Computed values

| compound | symmetry | case | theory | remark | result | lab value |
|---|---|---|---|---|---|---|
| Cd2F6Sr | #164 | - | revPBE+D3(BJ) | - | electron effective mass 0.53 mₑ | - |
| AlNiY | #189 | - | GGA-PBEsol | - | unit cell dimension a 6.876 angstrom; unit-cell edge length c 3.869 angstrom; crystal density 5.491 g/cc; mean nearest-neighbour (NN) spacing 2.662 angstrom | a = 7.039 Å (single crystal, single-crystal X-ray diffraction) |
| zirconium ditelluride | #164 | -2% biaxial strain in the (0001) plane | DFT-LDA | - | mean atomic volume 27 Å3/atom | - |
| BeZnSe2 | P3m1 | +3% shear strain between [1-100] and [0001] | GGA-PBEsol | - | mean nearest-neighbour (NN) spacing 2.281 angstrom; minimum first-shell distance around Zn 2.390 angstrom; longest Zn–X distance (X = first-shell neighbor) 2.427 angstrom | - |
| InSbSe2Te | #160 | - | optB88-vdW | doubtful: the gap is so narrow that the bands may be inverted | hole eff. mass (directional harmonic avg.) 0.348 mₑ | - |
| CoFeNiPt | #47 | -1.2% biaxial strain in the (010) plane | PET-OMat-S (machine-learned potential) | - | mean atomic volume 12 Å3/atom | - |
| CdO2Sn | #11 | - | HSE06@PBE | - | calculated direct band gap 1.701 eV | - |
| AlGa3O6 | #8 | -1.5% biaxial strain in the (010) plane | GGA-PBEsol | doubtful | hole eff. mass (directional harmonic avg.) 0.865 mₑ | - |
| CuInO8W2 | #3 | - | GGA-PBEsol | doubtful | electron effective mass 1.97 mₑ | - |
| AlGaN2 | #156 | +2.4% biaxial strain in the (0001) plane | DFT-LDA | - | electron effective mass 0.24 mₑ | - |
| alpha-tin | #227 | -0.8% uniaxial strain along [001] | PET-OMAD-S (machine-learned potential) | without LO-TO splitting | highest phonon wavenumber at q = 0 (without LO–TO splitting) 185 cm⁻¹ | Sn (diamond cubic (alpha-Sn), Fd-3m): highest zone-centre phonon 198 cm⁻¹ (film, 300 K, Raman spectroscopy) |
| Ge3Si4Sn3 | #44 | - | GGA-PBE | - | longest Ge–X distance (X = first-shell neighbor) 2.641 angstrom | - |
| Ge2HfO8Zr | #82 | +0.75% biaxial strain in the (001) plane | GGA-PBEsol | - | total energy per atom referenced to zero strain 1.565 meV per atom; mean in-plane stress σ∥ (positive = tensile) 3.489 GPa | - |
| CN2Nb2Ta | #187 | - | PET-MAD-S 1.6 (machine-learned potential) | - | lowest optical phonon frequency at Γ (imaginary shown as negative) 127.5 cm⁻¹ | - |
| HfPt3Si4 | #6 | +0.8% uniaxial strain along [100] | r2SCAN meta-GGA | - | longest Si–X distance (X = first-shell neighbor) 2.859 angstrom; strain averaged over the two transverse directions -0.327 % | - |
| A15 trichromium silicide | - | +2% biaxial strain in the (110) plane | LDA (VWN) | - | density of electronic states g(E) within roughly 0.2 eV on either side of the Fermi level 0.716 states/eV per atom | - |
| HfO8TiZr2 | #111 | -1% uniaxial strain along [001] | DFT-LDA | - | total energy per atom referenced to zero strain 1.180 meV per atom; longitudinal stress in uniaxial tension (+) or compression (−) -3.644 GPa | - |
| ZnZr2 | #139 | - | GGA-PBE | - | calculated E_gap 0.0 eV | - |
| wurtzite zinc oxide | - | - | PBE0@PBE | - | calculated E_gap 3.2 eV | band gap 3.35 eV (wurtzite, 300 K, direct) |
| HfSnS4 | P-3m1 | - | rev-vdW-DF2 | - | formation enthalpy -1.1 eV per atom | - |
| zinc-blende aluminum phosphide | #216 | +2.25% shear strain between [110] and [001] | PBE0 | - | calculated E_gap 3.0 eV | unstrained AlP (F-43m): band gap 2.5 eV |
| GeMoSi3Ti | #38 | - | r2SCAN meta-GGA | - | calculated E_gap 0.0 eV | - |
| NiPd | #187 | +1.5% biaxial strain in the (10-10) plane | AM05 | - | net magnetic moment μ 0.5 Bohr magnetons per atom | - |
| AlIn2PSb2 | #12 | at 6 GPa | GGA-PBE | - | unit cell dimension a 5.984 angstrom; lattice parameter b 5.672 angstrom; unit-cell edge length c 16.50 angstrom; crystal density 6.303 g/cc; mean nearest-neighbour (NN) spacing 2.625 angstrom; minimum first-shell distance around In 2.691 angstrom | - |